DFT results

r²SCAN run on Ca4MoW2SeO16 [No. 3] finished: volumetric mass density = 5.133 g cm⁻³, average nearest-neighbour interatomic distance = 1.871 Å, a-axis lattice constant = 5.208 Å, b lattice parameter = 11.43 Å, cell parameter along the c axis = 5.213 Å, angle between the a and c axes of the conventional cell = 90.00 °
r²SCAN run on Sr3VPO8 [No. 160] finished: volumetric mass density = 4.477 g cm⁻³, average nearest-neighbour interatomic distance = 1.823 Å, a-axis lattice constant = 5.507 Å, cell parameter along the c axis = 20.03 Å, average distance d_avg from V to the 4 nearest atoms = 1.704 Å, average distance d_avg from P to the 4 nearest atoms = 1.549 Å
r²SCAN run on Th4Cu3AgAs4O4 [No. 121] finished: volumetric mass density = 9.671 g cm⁻³, average nearest-neighbour interatomic distance = 2.456 Å, a-axis lattice constant = 5.634 Å, cell parameter along the c axis = 17.20 Å, average distance d_avg from Cu to the 4 nearest atoms = 2.524 Å, average distance d_avg from Ag to the 4 nearest atoms = 2.601 Å
r²SCAN run on RbMnBr3 [No. 194] (remark: not the ground state) finished: volumetric mass density = 3.973 g cm⁻³, average nearest-neighbour interatomic distance = 2.898 Å, a-axis lattice constant = 7.523 Å, cell parameter along the c axis = 6.483 Å, average distance d_avg from Rb to the 12 nearest atoms = 3.841 Å [lab value: density 4 g/cm³ (CsNiCl3 type, X-ray diffraction), a = 7.462, c = 6.543 Å (diffraction)]
r²SCAN run on KInTe2 [No. 140] finished: volumetric mass density = 4.822 g cm⁻³, average nearest-neighbour interatomic distance = 3.049 Å, a-axis lattice constant = 8.732 Å, cell parameter along the c axis = 7.391 Å, average distance d_avg from In to the 4 nearest atoms = 2.834 Å [lab value: a = 8.598, c = 7.312 Å (296 K, diffraction)]
r²SCAN run on Sc8Fe2InGa5 [I4/mmm] finished: volumetric mass density = 5.352 g cm⁻³, average nearest-neighbour interatomic distance = 2.836 Å, a-axis lattice constant = 4.593 Å, cell parameter along the c axis = 27.50 Å, average distance d_avg from Ga to the 14 nearest atoms = 3.087 Å, average distance d_avg from In to the 14 nearest atoms = 3.174 Å
HSE run on Zr2SiGeO8 [No. 119] finished: volumetric mass density = 5.034 g cm⁻³, average nearest-neighbour interatomic distance = 1.755 Å, a-axis lattice constant = 6.662 Å, cell parameter along the c axis = 6.111 Å, average distance d_avg from Si to the 4 nearest atoms = 1.630 Å
r²SCAN run on MnRuBiP3 [No. 6] finished: volumetric mass density = 7.835 g cm⁻³, average nearest-neighbour interatomic distance = 2.301 Å, a-axis lattice constant = 5.144 Å, b lattice parameter = 3.049 Å, cell parameter along the c axis = 6.201 Å, angle between the a and c axes of the conventional cell = 93.67 °
r²SCAN run on MnCoFe6Ni16 [No. 65] finished: volumetric mass density = 8.739 g cm⁻³, average nearest-neighbour interatomic distance = 2.468 Å, a-axis lattice constant = 7.024 Å, b lattice parameter = 15.04 Å, cell parameter along the c axis = 4.993 Å, average distance d_avg from Mn to the 12 nearest atoms = 2.520 Å
GGA-PBEsol run on Y4Ga3Au [No. 8] finished: volumetric mass density = 6.822 g cm⁻³, average nearest-neighbour interatomic distance = 2.822 Å, a-axis lattice constant = 8.083 Å, b lattice parameter = 8.428 Å, cell parameter along the c axis = 5.801 Å, angle between the a and c axes of the conventional cell = 110.2 °
GGA-PBEsol run on LiAg5I6 [No. 157] finished: volumetric mass density = 5.448 g cm⁻³, average nearest-neighbour interatomic distance = 2.772 Å, a-axis lattice constant = 7.870 Å, cell parameter along the c axis = 7.431 Å, average distance d_avg from Ag to the 4 nearest atoms = 2.792 Å, average distance d_avg from Li to the 4 nearest atoms = 2.746 Å
r²SCAN run on In8As2PSb5 [No. 8] finished: volumetric mass density = 5.496 g cm⁻³, average nearest-neighbour interatomic distance = 2.699 Å, a-axis lattice constant = 14.93 Å, b lattice parameter = 4.503 Å, cell parameter along the c axis = 15.59 Å, angle between the a and c axes of the conventional cell = 100.1 °
rev-vdW-DF2 run on YbLu3O4Cl4 [No. 6] finished: volumetric mass density = 6.853 g cm⁻³, average nearest-neighbour interatomic distance = 2.387 Å, a-axis lattice constant = 6.413 Å, b lattice parameter = 3.702 Å, cell parameter along the c axis = 9.470 Å, angle between the a and c axes of the conventional cell = 103.1 °
r²SCAN run on Cs3KH4S2Se2 [P1] finished: volumetric mass density = 2.965 g cm⁻³, average nearest-neighbour interatomic distance = 2.003 Å, a-axis lattice constant = 7.246 Å, b lattice parameter = 7.326 Å, cell parameter along the c axis = 7.787 Å, average distance d_avg from Cs to the 10 nearest atoms = 3.570 Å
r²SCAN run on LaLuRh5B4 [No. 42] finished: volumetric mass density = 9.564 g cm⁻³, average nearest-neighbour interatomic distance = 2.284 Å, a-axis lattice constant = 5.461 Å, b lattice parameter = 9.809 Å, cell parameter along the c axis = 11.30 Å, average distance d_avg from La to the 21 nearest atoms = 3.211 Å
rVV10 run on As2SO [No. 2] finished: volumetric mass density = 3.882 g cm⁻³, average nearest-neighbour interatomic distance = 1.993 Å, a-axis lattice constant = 5.348 Å, b lattice parameter = 5.410 Å, cell parameter along the c axis = 6.455 Å, average distance d_avg from S to the 2 nearest atoms = 2.348 Å